{"formula": "tetragonal CoCeSb2", "sg": "P4/nmm, #129", "case": "(110) biaxial strain, ε = +1.6%", "xc": "GGA-PBEsol", "volume [A^3/atom]": 22}
{"formula": "rhombohedral GaMgAg2La4", "sg": "R-3m, #166", "xc": "PET-OMat-S (machine-learned potential)", "volume [A^3/atom]": 29}
{"formula": "C2N2S3", "sg": "Pnma", "case": "at 4 GPa", "xc": "optPBE-vdW", "volume [A^3/atom]": 16, "expt.": "C2N2S3 (Pnma) at ambient pressure: volume 20.20 Å³/atom (diffraction)"}
{"formula": "monoclinic As2Sb2Se3Te3", "sg": "Pm, #6", "xc": "MACE-MPA-0 (machine-learned potential)", "remark": "doubtful: it relaxed to a cell whose proportions differ from the given one's by over 8%", "volume [A^3/atom]": 31}
{"formula": "RhSn4", "sg": "P3121", "case": "+2% biaxial strain in the (11-20) plane", "xc": "MACE-MPA-0 (machine-learned potential)", "volume [A^3/atom]": 24}
{"formula": "cubic TiWBa2O6", "sg": "Fm-3m, #225", "xc": "r²SCAN", "volume [A^3/atom]": 13}
{"formula": "hexagonal MnTiAs", "sg": "P-62m, #189", "case": "two-up, one-down spin sequence", "xc": "LDA", "volume [A^3/atom]": 13}
{"formula": "trigonal Ta2Ba3NaO9", "sg": "P-3m1, #164", "xc": "MACE-MPA-0 (machine-learned potential)", "volume [A^3/atom]": 15}
{"formula": "tetragonal NiMoV2", "sg": "P4/mmm, #123", "xc": "PET-OMat-S (machine-learned potential)", "volume [A^3/atom]": 13}
{"formula": "tetragonal Li2CN2", "sg": "I4/mmm, #139", "case": "(001) biaxial strain, ε = -1%", "xc": "LDA", "volume [A^3/atom]": 11, "expt.": "unstrained Li2CN2 (I4/mmm): volume 11.78 Å³/atom (diffraction)"}
{"formula": "n-decane (C10H22)", "xc": "HSE06+D3", "volume [A^3/atom]": 7, "expt.": "volume 7.93 Å³/atom (150 K, diffraction)"}
{"formula": "Hg4ZnSeTe4", "sg": "R3m", "case": "+0.5% uniaxial strain along [0001]", "xc": "GAM", "volume [A^3/atom]": 37}
{"formula": "orthorhombic Sb2TeO6", "sg": "Cmce, #64", "xc": "r²SCAN", "remark": "doubtful: it relaxed to a cell whose proportions differ from the given one's by over 8%", "volume [A^3/atom]": 14}
{"formula": "tetragonal Zn5Hg2S7", "sg": "I-4m2, #119", "case": "(001) biaxial strain, ε = -3%", "xc": "HSE", "volume [A^3/atom]": 21}
{"formula": "orthorhombic Ga6Ba", "sg": "Cmcm, #63", "xc": "PET-OMAD-S (machine-learned potential)", "volume [A^3/atom]": 21}
{"formula": "monoclinic Cu2Cr2SbS6", "sg": "C2/m, #12", "case": "parallel spins", "xc": "r²SCAN", "volume [A^3/atom]": 21}